{"compound": "ordered Si0.5Ge0.5", "space_group": "Imm2", "system": "H_i⁰ center, 32-atom supercell", "method": "r2SCAN meta-GGA", "calculated gap between filled and empty levels [eV]": 0.000}
{"compound": "ordered TiSi0.5Ge0.5", "system": "thin film exposing the (010) face, ~7 Å thick, indexed on the ordered crystal's axes", "method": "DFT (PBEsol)", "lattice constant a [Å]": 4.380, "lattice constant b [Å]": 8.385, "mean distance to the nearest neighbour [Å]": 2.613, "height between the outermost atoms [Å]": 5.617}
{"compound": "cubic diamond (carbon)", "system": "(111)-oriented surface, H-capped slab of thickness 16.5 Å", "method": "DFT (PBE)", "distance between the film's outermost nuclei other than H [Å]": 14.92, "shortest distance between two atoms other than H [Å]": 1.538}
{"compound": "B2 cesium chloride", "system": "(110)-oriented surface, thickness t = 17.2 Å", "method": "DFT (PBE)", "remark": "doubtful", "calculated band gap [eV]": 4.76, "experimental value": "bulk CsCl (Pm-3m): band gap 8.3 eV"}
{"compound": "tungsten titanium carbide (WTiC2)", "space_group": "R-3m", "method": "DFT (PBE)", "density of states within about 0.2 eV of the Fermi level [states/eV per atom]": 0.310, "mean Fermi velocity [10⁵ m/s]": 6.100}
{"compound": "Pt2PBr", "space_group": "R3m", "system": "2D sheet, 3-layer-thick film", "method": "PBE+D3(BJ)", "remark": "doubtful", "ionization energy [eV]": 5.48}
{"compound": "copper gallium iodide (CuGaI4)", "space_group": "I-4", "system": "V_Cu⁰ center, 30-atom supercell, elemental reference states", "method": "DFT (PBE)", "remark": "doubtful: it includes the strain energy of another functional's geometry", "formation energy [eV]": 0.54}
{"compound": "hexagonal close-packed rhodium metal", "method": "PET-MAD-S 1.6 (machine-learned potential)", "volume [Å³ per atom]": 13.8, "experimental value": "Rh (Fm-3m): volume 13.75 Å³/atom (diffraction)"}
{"compound": "rutile MgF2", "space_group": "P42/mnm", "system": "(110) surface, 16.4 Å film", "method": "r²SCAN+D4", "electron affinity [eV]": 2.33}
{"compound": "WNbS3Te", "space_group": "P3m1", "system": "Ta_Nb center, 1/4 substitution", "method": "DFT-LDA", "remark": "doubtful: it includes the strain energy of another functional's geometry", "substitution energy [eV]": 0.19}
{"compound": "ordered Ge0.5Si0.5O2", "space_group": "Cmmm", "system": "(100)-oriented surface, thickness t = 6.1 Å", "method": "HSE06@PBE", "calculated smallest direct gap [eV]": 5.237}
{"compound": "PbBrI", "space_group": "P3m1", "system": "2D sheet, layer number N = 1", "method": "DFT-LDA", "remark": "doubtful", "ionization energy [eV]": 6.82}
{"compound": "Ga2NAs", "system": "thin film exposing the (11-20) face, ~7 Å thick, indexed on the ordered crystal's axes", "method": "r²SCAN+rVV10", "electron affinity [eV]": 4.34}
{"compound": "cobalt nickel silicide (CoNiSi4)", "space_group": "P4/mmm", "system": "V_Co⁰ center, 24-atom supercell", "method": "DFT-LDA", "density of states within about 0.4 eV of the Fermi level [states/eV per atom]": 0.239}
{"compound": "lithium metatitanate", "space_group": "C2/c", "system": "(010)-oriented surface, thickness t = 8.6 Å", "method": "MACE-MPA-0 (machine-learned potential)", "surface energy [J/m²]": 1.76}
{"compound": "ordered WS0.5SeTe0.5", "space_group": "P3m1", "method": "vdW-DF-C09", "calculated gap between filled and empty levels [eV]": 0.016}